r2SCAN run on HgIn4Sb4Se (No. 160) finished: formation energy = -0.3 eV per atom
r2SCAN+D3(BJ) run on C6H10N22O4 (No. 2), at 3 GPa finished: volume = 9 Å³ per atom [lab value: C6H10N22O4 (P-1) at ambient pressure: volume 10.11 Å³/atom (173 K, diffraction)]
vdW-DF run on F6TiZn (No. 225) finished: volume = 16 Å³ per atom
r2SCAN+rVV10 run on Pb2TcO4 (I4/mmm) (remark: doubtful: it includes the strain energy of another functional's geometry) finished: formation energy = -1.4 eV per atom